First-principles data

According to Tersoff (force field), rhombohedral SiGe (space group R-3m) ((10-10) plane strained biaxially by +1%) (remark: without LO-TO splitting) has a highest zone-center phonon frequency of 500 cm⁻¹. When Si0.5Ge0.5 (diamond-type random alloy, Fd-3m) is measured, the highest zone-centre phonon is 490 cm⁻¹ (film, 300 K, Raman scattering).
At the MACE-MPA-0 (machine-learned potential) level, trigonal Ni₃FeSi₂ (space group P-3m1) (6 GPa) shows a volume of 10.6 Å³ per atom.
According to PET-OMat-S (machine-learned potential), monoclinic Ag₂Na₃Cl₅ (space group C2/m) (uniaxial ε_[001] = +1.5%, ε_⊥ = 0) has an energy relative to the unstrained cell of 0.698 meV/atom and a uniaxial stress, positive in tension of 0.656 GPa.
According to LDA, CdCl2-type NiCl2 (space group R-3m) (-1% biaxial strain in the (0001) plane) has a hole mass (harmonic mean over directions) of 1.190 m_e and a largest spin moment on one atom of 1.411 μB. In experiments on unstrained NiCl2 (R-3m), the ordered moment is 2.11 μB (for Ni).
At the r2SCAN+rVV10 level, trigonal AlIn₂P₃ (space group P3m1) shows a volume of 23.7 Å³ per atom.
At the PET-OMat-S (machine-learned potential) level, hexagonal ruthenium monoaluminide (RuAl) (space group P-6m2) shows a volume of 14.1 Å³ per atom. Experimentally, RuAl (Pm-3m) has a volume of 13.39 Å³/atom (diffraction).
At the PET-MAD-S 1.6 (machine-learned potential) level, monoclinic Ga₆N₅P (space group Cm) ((001) plane strained biaxially by +1%) shows a volume of 12.8 Å³ per atom.
According to PET-OMAD-S (machine-learned potential), Li2PbNP (space group P4/mmm) (on the lattice of Li2PbNAs) has a shear modulus (Hill average) of 27.46 GPa, a Young's modulus (Hill average) of 69.89 GPa, an elastic constant C11 of 90.35 GPa, an elastic constant C12 of 37.40 GPa, an elastic constant C13 of 20.81 GPa and an elastic constant C33 of 123.2 GPa.
According to r²SCAN, rhombohedral Al₈P₇As (space group R3m) has a calculated smallest direct gap of 2.610 eV.
At the PET-OMat-S+D3(BJ) (machine-learned potential) level, Ti3GeO8 (space group Cm) shows a volume of 11.4 Å³ per atom.
According to LDA, tetragonal GeSnF₄ (space group P4/nmm) has a calculated band gap of 2.74 eV.
According to PBEsol, tetragonal Co₂VTa (space group P4/mmm) (keeping the TaVRu₂ lattice) has a density of states within about 0.2 eV of the Fermi level of 0.979 states/eV per atom, a mean Fermi velocity of 2.518 10⁵ m/s, a spin polarisation near the Fermi level of 34.53 % and a largest spin moment on one atom of 0.555 μB.
According to PBE0@PBE, trigonal Al₃As₂Sb (space group P3m1) ((11-20) plane strained biaxially by -4.5%) has a calculated band gap of 1.33 eV.
According to PET-OMat-S (machine-learned potential), Fe3Ni2 (space group C2/m) (-0.75% uniaxial strain along [001]) has a volume of 11.3 Å³ per atom.
According to LDA, diamond cubic Si (space group Fd-3m) has a shear modulus (Hill average) of 65.57 GPa, a Young's modulus (Hill average) of 160.5 GPa, an elastic constant C11 of 163.7 GPa, an elastic constant C12 of 63.31 GPa and an elastic constant C44 of 78.43 GPa. In experiments on Si (Fd-3m), the shear modulus is 63.7 GPa (300 K), the Young's modulus is 170 GPa, the C11 is 165.7 GPa (single crystal, 298 K, adiabatic), the C12 is 63.94 GPa (300 K) and the C44 is 79.2 GPa (diamond, single crystal).
According to r²SCAN, tetragonal OsMnCa₂O₆ (space group I4/m) has a net magnetic moment of 0.21 μB per atom.
At the PBEsol level, orthorhombic AlGaFe₄B₄ (space group Cmmm) (moments aligned ferromagnetically) (remark: doubtful: it includes the strain energy of another functional's geometry) shows a formation energy of -0.36 eV per atom.
At the PBEsol level, trigonal silicon(IV) selenide (SiSe₂) (space group P3₁21) shows a volume of 24.7 Å³ per atom. Experimentally, SiSe2 (Ibam) has a volume of 28.28 Å³/atom (diffraction).
At the PBE level, tetragonal V₂AgLaO₆ (space group P4/mmm) (8 GPa) shows a volume of 11.0 Å³ per atom.
According to RPBE+D3, GaB5N4P2 (space group Amm2) (at 2 GPa) has a calculated band gap of 0.00 eV.
At the PBEsol level, cubic Ni₃Pt (space group Pm-3m) (keeping the MnNi₃ lattice) (remark: doubtful) shows a net magnetic moment of 0.46 μB per atom. In the lab, unstrained Ni3Pt (Cu3Au type, Pm-3m) shows a saturation moment per atom of 0.415 μB (0 K, ordered state).
At the r²SCAN level, Zn3S2Se (space group Cm) (-2.4% uniaxial strain along [100]) shows a hole mass (harmonic mean over directions) of 0.421 m_e, an energy relative to the unstrained cell of 3.516 meV/atom and a uniaxial stress, positive in tension of -2.165 GPa.
According to PBEsol, orthorhombic PdRuSc (space group Imma) (remark: doubtful: it includes the strain energy of another functional's geometry) has a formation energy of -0.45 eV per atom.
At the r²SCAN level, trigonal MoNb₅C₃B₃ (space group P3m1) (2.5 GPa) shows a volume of 11.5 Å³ per atom.
At the PBE level, rhombohedral GaInP₂ (space group R3m) shows a volume of 23.6 Å³ per atom.
At the PBE+D3(BJ) level, monoclinic Bi₂Sb₂S₃Te₃ (space group Cm) ((010) plane strained biaxially by +2%) shows a lattice constant a of 19.88 Å, a lattice constant b of 4.091 Å, a lattice constant c of 7.285 Å, a density of 6.445 g/cm³, a mean distance to the nearest neighbour of 2.821 Å and a shortest distance from Sb to its first shell of neighbours of 2.685 Å.
According to LDA, rock salt germanium(II) sulfide has a volume of 18.5 Å³ per atom. When GeS (Pnma) is measured, the volume is 20.48 Å³/atom (diffraction).
According to PET-OMAD-S (machine-learned potential), monoclinic TaTiSi₄ (space group P2₁/m) ((001) plane strained biaxially by -1%) has a volume of 14.1 Å³ per atom.
According to AM05, tetragonal Zn₂SSe (space group P-4m2) has a volume of 20.7 Å³ per atom.
According to PBE, Cd3S2Se (space group P3m1) (-3% biaxial strain in the (0001) plane) has a lattice constant a of 4.128 Å, a lattice constant c of 10.71 Å, a density of 5.049 g/cm³, a mean distance to the nearest neighbour of 2.564 Å, a shortest distance from S to its first shell of neighbours of 2.548 Å and a longest distance from S to its first shell of neighbours of 2.558 Å.
At the PBEsol level, cubic NbVNa₂O₆ (space group Fm-3m) shows a lattice constant a of 7.656 Å, a density of 4.231 g/cm³ and a mean distance to the nearest neighbour of 2.041 Å.
At the LAK level, tetragonal PbSrBa₂O (space group P4/mmm) ((001) plane strained biaxially by +3.6%) shows a calculated band gap of 0.00 eV.